Calculated properties

| formula | symmetry | case | method | average volume per atom [A^3/atom] | measured |
|---|---|---|---|---|---|
| K3P | P63/mmc, No. 194 | - | r2SCAN+rVV10 | 34.2 | - |
| SrAl2Ge2 | P-3m1, No. 164 | - | r2SCAN | 23.0 | - |
| RbSH | P21/m, No. 11 | - | r2SCAN+rVV10 | 25.6 | - |
| NdCo2Ga3 | Cmcm, No. 63 | - | r2SCAN | 16.4 | - |
| kesterite Ag2ZnGeS4 | - | - | HSE06 | 21.8 | - |
| Mg2Al2Po5 | C2, No. 5 | - | r2SCAN | 36.0 | - |
| KCuTiTe3 | Cmcm, No. 63 | - | r2SCAN+rVV10 | 27.3 | - |
| CeCo2Ge2 | I4/mmm, No. 139 | - | r2SCAN | 16.5 | - |
| Be8Sn7SiAs12P4 | P1, No. 1 | - | r2SCANh | 21.1 | - |
| chalcopyrite CdGeAs2 | I-42d | - | HSE06+D3 | 24.2 | - |
| InTa3O9 | P21/m, No. 11 | - | HSE06 | 12.3 | - |
| TaTe4 | P4/mcc, No. 124 | - | r2SCAN | 30.3 | TaTe4 (P4cc): volume 28.89 Å³/atom (diffraction) |
| TlPb4Se5 | I4/mmm, No. 139 | - | r2SCAN+rVV10 | 28.6 | - |
| ZnNiSi2O6 | C2/c, No. 15 | - | HSE06 | 10.9 | - |
| Zn2SiO4-I | - | - | r2SCAN | 12.4 | volume 12.46 Å³/atom (diffraction) |
| BaSm2O4 | Pnma, No. 62 | - | r2SCAN | 16.6 | - |
| IrHgIn3 | Pm-3m | - | r2SCAN | 27.6 | - |
| InWO4 | P-1 | - | r2SCAN | 11.9 | - |
| hcp Fe | P63/mmc | no spin | r2SCAN | 9.9 | Fe (Im-3m): volume 11.78 Å³/atom (298 K, diffraction) |
| NbMo | Cmmm, No. 65 | - | r2SCAN | 16.7 | - |
| Ag24PdP7Te32 | P1, No. 1 | - | r2SCAN+rVV10 | 28.6 | - |
| Pa15SbN16 | Im-3m, No. 229 | - | r2SCAN | 15.3 | - |
| Ca6HfS8 | Fm-3m, No. 225 | - | r2SCAN | 24.0 | - |
| tetragonal WSi2 | I4/mmm | - | r2SCAN | 13.4 | volume 13.48 Å³/atom (diffraction) |
| Tl2HfSe3 | P21/m, No. 11 | - | r2SCAN+rVV10 | 27.8 | volume 27.78 Å³/atom (296 K, diffraction) |
| Mg2HgS3 | Cmc21, No. 36 | - | HSE06 | 23.7 | - |
| ErOF | R-3m | - | r2SCAN | 12.6 | - |
| Cu8MnAl15O32 | C2/m, No. 12 | - | r2SCANh | 9.3 | - |
| Ag3SbO4 | P4122, No. 91 | - | HSE06 | 14.1 | - |
| Pd6SnSb | P4/mmm, No. 123 | - | PBEsol | 15.8 | - |
| Zr6TiN8 | Fm-3m | - | r2SCAN | 12.3 | - |
| ZrNb7Ga24 | P4/mmm, No. 123 | - | r2SCAN | 15.8 | - |